DFT results

Pt3SeS5, isolated sheet, +1.5% in-plane biaxial strain by GGA-PBEsol (remark: doubtful) → conduction band minimum below the vacuum level 4.74 eV
HfTi3O8 in P2 by GGA-PBE (remark: without LO-TO splitting) → top zone-centre optical mode 783 cm-1
IrCoAl2 in P4/mmm by r²SCAN → magnetization M 0.10 μB/atom
TaNbN in Cm by LAK → density of electronic states g(E) within roughly 0.2 eV on either side of the Fermi level 0.329 states/eV per atom
cubic perovskite RbCdF3, +1.5% [001]/[110] shear strain by GGA-PBEsol → strain energy per atom 0.196 meV/atom, τ_shear 0.247 GPa
MgSiN2 in P-6m2 by PW91 → volume 13.5 Å³ per atom
GaAlSb2 in Ima2 by GGA-PBE → calculated electronic band gap 0.22 eV
Zr2MoRu3Si3 in Amm2 by GGA-PBE (remark: doubtful: the average over energy may be far from the value at the Fermi level itself, and can even change the other way) → density of electronic states g(E) within roughly 0.2 eV on either side of the Fermi level 0.585 states/eV per atom
La5YO9 in P3m1 by MACE-MPA-0+D3(BJ) (machine-learned potential) (remark: without LO-TO splitting) → top zone-centre optical mode 512 cm-1
TaHf3Si3Ge in Pm by GGA-PBEsol → calculated electronic band gap 0.00 eV
TiWO5 in I4mm, 20 GPa by GGA-PBEsol → calculated electronic band gap 1.04 eV
YLuO3 in R-3c by GGA-PBEsol → lowest zone-centre optic mode frequency (negative when imaginary) -198.4 cm-1
Co2NiPt in I4/mmm by LDA (VWN) → density of electronic states g(E) within roughly 0.2 eV on either side of the Fermi level 1.157 states/eV per atom, average vF 2.957 10⁵ m/s, spin polarisation of the electronic states near the Fermi level -65.89 %, maximum local spin moment 1.713 μB
TiRu2IrO8 in P2/m, +1.6% uniaxial strain parallel to [100] by SevenNet-0 (machine-learned potential) → strain energy per atom 0.744 meV/atom, uniaxial normal stress (compression negative) 1.376 GPa
ZrSi2 in Fddd, +3% biaxial strain parallel to (001) by GGA-PBEsol → volume 17.0 Å³ per atom [measured: unstrained ZrSi2 (Cmcm): volume = 16.79 Å³/atom (diffraction)]
TaAs2 in I4/mmm by GGA-PBE (remark: without LO-TO splitting) → top zone-centre optical mode 208 cm-1 [measured: TaAs2 (C2/m): highest zone-centre phonon = 286 cm⁻¹ (by Raman scattering, on a single crystal)]
GeSb2SeTe3 in R3m by PET-MAD-S 1.6 (machine-learned potential) (remark: doubtful: it includes the strain energy of another functional's geometry) → formation energy per atom 0.04 eV/atom
HfTaTi2O8 in P-4m2 by GGA-PBE → volume 10.6 Å³ per atom
SnCd3Se2Te2 in C2/m by GGA-PBEsol → volume 25.5 Å³ per atom
Zr2NiP in P2_1/m, +1.6% biaxial strain parallel to (001) by GGA-PBE → volume 17.1 Å³ per atom
RhIrO4 in Pmn21, +1.5% uniaxial strain along [100] by GGA-PBE → calculated electronic band gap 0.00 eV
Ga2TeSe in P-6m2, -3% uniaxial strain parallel to [1-100] by HSE06@PBE → calculated electronic band gap 0.94 eV [measured: GaTe0.5Se0.5 (alloy, monoclinic, C2/m): band gap = 1.8 eV (nanostructure, photoluminescence)]
GeSnO4 in Cmmm by GGA-PBEsol (remark: without LO-TO splitting) → top zone-centre optical mode 774 cm-1
zinc-blende InSb in F-43m by PW91 → volume 36.4 Å³ per atom [measured: volume = 33.98 Å³/atom (diffraction)]
Mn2Co3Ni3 in P4mm by GGA-PBE (remark: doubtful) → magnetization M 1.30 μB/atom
Pb3Ge3WO12 in R3 by rSCAN → calculated electronic band gap 3.90 eV
SnSi4Ge5 in I-4m2, +1.5% biaxial strain parallel to (001) by GGA-PBE → strain energy per atom 3.868 meV/atom, mean biaxial stress (tension positive) 1.801 GPa
CdGa2O4 spinel, -0.5% biaxial strain parallel to (001) by MACE-MPA-0 (machine-learned potential) → strain energy per atom 0.231 meV/atom, mean biaxial stress (tension positive) -0.622 GPa
monoclinic NaOH in P2_1/m, -2% biaxial strain parallel to (001) by r²SCAN → lowest zone-centre optic mode frequency (negative when imaginary) -248.3 cm-1, ⟨ε∞⟩ 2.237, long-wavelength index of refraction (isotropic average) 1.496 [measured: unstrained NaOH (orthorhombic, Cmcm): refractive index = 1.457 (at 589 nm, least principal value)]
MgCu2-type ZrV2 by PET-OMAD-S (machine-learned potential) → volume 15.9 Å³ per atom [measured: volume = 17.15 Å³/atom (diffraction)]
scheelite-type SrMoO4 in I4_1/a, +3% uniaxial strain parallel to [001] by HSE06@PBE → calculated Eg^dir 5.549 eV
PbZn5S6 in P3m1 by PBEsol+U → volume 20.3 Å³ per atom